| formula | space group | system | functional | remark | calculated Eg [eV] | expt. |
|---|---|---|---|---|---|---|
| orthorhombic europium(III) fluoride | - | - | r²SCAN | - | 1.26 | - |
| bismuth selenoiodide | Pnma, orthorhombic | - | PBE | it relaxed far from the starting structure | 1.57 | optical gap = 1.29 eV (roughly, at an unstated temperature, by diffuse reflectance, on a single crystal) |
| BaHgSe₂ | Pmc2₁, orthorhombic | at the r2SCAN+rVV10 geometry | LC-ωPBE | - | 5.81 | band gap = 1.56 eV (optical diffuse reflectance spectroscopy) |
| Ag₂GeS₃ | Cmc2₁, orthorhombic | - | PBE0 | - | 2.38 | band gap = 2.04 eV (powder, UV-vis diffuse reflectance) |
| BST50 | Fm3̄m, cubic | at the r²SCAN equilibrium geometry | HSE06 | - | 3.27 | Ba0.5Sr0.5TiO3 (alloy, Pm-3m): optical gap = 3.05 eV (film, spin-coated at 5500 rpm on Si(100), annealed 850 C, reflectance Tauc plot) |
| cadmium stannate | Pbam, orthorhombic | at the r²SCAN equilibrium geometry | G0W0 from r2SCAN, plus r2SCAN's shift by spin-orbit coupling | - | 2.15 | - |
| eskolaite (chromia) | - | at the r2SCAN+U geometry | CAM-B3LYP | - | 7.97 | band gap = 3.3 eV (mostly optical) |
| Tl3AsSe3 | R3m | on the r2SCAN+rVV10 structure | evGW0 | - | 1.41 | band gap = 1.3 eV |
| clinopyroxene calcium magnesium metasilicate | - | - | optB86b-vdW | - | 5.18 | - |
| Y-cesium tin iodide | - | - | LDA | - | 1.84 | - |
| helvine (Be₃Mn₄Si₃O₁₂S) | - | - | PBE | - | 2.56 | - |
| SrIn₂As₂ | P6₃/mmc, hexagonal | - | HSE06+D3 | - | 0.47 | - |
| Sr₂SnS₃F₂ | Pnma, orthorhombic | at the r²SCAN equilibrium geometry | G0W0 from HSE06 | - | 4.18 | Sr2SnS3F2 (orthorhombic): band gap = 3.06 eV |
| Rb₃Nb₂AsSe₁₁ | Cc, monoclinic | at the r2SCAN+rVV10 geometry | PBEsol-1/2 | - | 1.35 | - |
| rubidium metaborate | R3̄c, rhombohedral | - | LAK | - | 4.33 | - |
| niobium pentaiodide | P1̄, triclinic | at the r2SCAN+rVV10 geometry | B3LYP | it relaxed far from the starting structure | 1.68 | NbI5 (phase not stated): band gap = 1.0 eV |
| Bi₂Hg₃S₂Cl₈ | C2/m, monoclinic | - | r2SCAN+rVV10, corrected for spin-orbit coupling | - | 2.78 | band gap = 3.26 eV (optical measurement) |
| MgTa2O6 | P42/mnm | - | HSE06, corrected for spin-orbit coupling | - | 4.46 | band gap = 4.28 eV (absorption edge in optical transmission) |
| anti-ReO3 copper nitride | - | at the r²SCAN equilibrium geometry | B3LYP | - | 1.44 | band gap = 1.75 eV |
| α-lanthanum sulfide | - | - | r2SCANh | - | 1.86 | La2S3 (phase not stated): band gap = 2.77 eV |
| monoclinic copper germanium sulfide | - | - | r²SCAN | - | 0.43 | band gap = 1.65 eV (powder, 295 K, quantum-efficiency edge) |
| GaMo₄S₈ | F4̄3m, cubic | at the r²SCAN equilibrium geometry | HISS | - | 1.18 | - |
| Ag₂VI₃O₁₁ | Pbca, orthorhombic | - | HSE06+D3 | - | 2.51 | - |
| CsCdInTe3 | C2/c | on the r2SCAN+rVV10 structure | G0W0 from r2SCAN | - | 2.59 | band gap = 1.78 eV (direct) |
| CuHg(SeO₃)₂ | P2₁/c, monoclinic | at the r²SCAN equilibrium geometry | PBEsol with its own U and V | - | 2.76 | - |
| TlAgTe₂ | I4̄m2, tetragonal | - | HSE06, corrected for spin-orbit coupling | - | 0.00 | TlAgTe2 (phase not stated): band gap = 0.6 eV |
| tetragonal cadmium diphosphide | - | - | HSEsol | - | 2.08 | band gap = 2.02 eV (single crystal, 293 K) |
| wolframite-type MgWO4 | P2/c | on the r2SCAN structure | G0W0 from r2SCAN | - | 5.41 | band gap = 4.06 eV (wolframite, monoclinic) |
| pyrite-type OsS2 | Pa-3 | - | revPBE | - | 0.00 | optical gap = 2.0 eV (298 K) |
| Be2SiO4 | R-3 | - | r2SCANh | - | 7.68 | band gap = 8.5 eV (single crystal, 300 K, estimate from VUV reflection and luminescence excitation spectra) |
| δ-Er2S3 | P21/m | - | vdW-DF-cx | 4f levels left out | 1.32 | band gap = 2.58 eV (monoclinic, single crystal) |
| YVO4 | I41/amd | on the r2SCAN structure | CAM-B3LYP | - | 7.63 | band gap = 3.8 eV (zircon, single crystal, optical absorption and reflectance) |